DFT results

WC run on antifluorite Li2O, ε_biax = +3.6% in the (110) plane finished: average volume per atom = 8.8 A^3/atom [lab value: unstrained Li2O (Fm-3m): volume = 8.18 Å³/atom (diffraction)]
GGA-PBE run on Sc4InN5 (space group R-3m), -0.75% biaxial strain in the (10-10) plane finished: average volume per atom = 11.7 A^3/atom
DFT-LDA run on ordered PbS0.8Se0.2 (space group #139) finished: average volume per atom = 25.6 A^3/atom
GGA-PBE run on WZr4C5 (space group #166) finished: average volume per atom = 12.3 A^3/atom